How well do first-principles methods describe Ni2SbTe2 (P63/mmc)?

Lattice constant a. Calculations give 3.92 Å with rev-vdW-DF2 and 3.938 Å with GGA-PBE. Experiment gives 3.909 Å (diffraction) and 3.903 Å (diffraction).

Volume. Calculations give 22.13 Å³/atom with rVV10, 20.86 Å³/atom with rev-vdW-DF2, 19.97 Å³/atom with LDA, 21.73 Å³/atom with r²SCAN, 20.83 Å³/atom with r2SCAN+rVV10, 21.84 Å³/atom with MACE-MPA-0 (machine-learned potential) and 21.53 Å³/atom with GGA-PBE. Measurements give 20.63 Å³/atom (diffraction) and 20.75 Å³/atom (diffraction).

Lattice constant c. Calculations give 15.68 Å with rev-vdW-DF2 and 16.03 Å with GGA-PBE. In the lab it is 15.682 Å (diffraction).